DFT results

* UO2(SO4) in C2/m: r²SCAN+rVV10 atomic volume 14.2 Å³/atom; vs experimental value: UO2(SO4) (P21/c): volume = 15.08 Å³/atom (diffraction)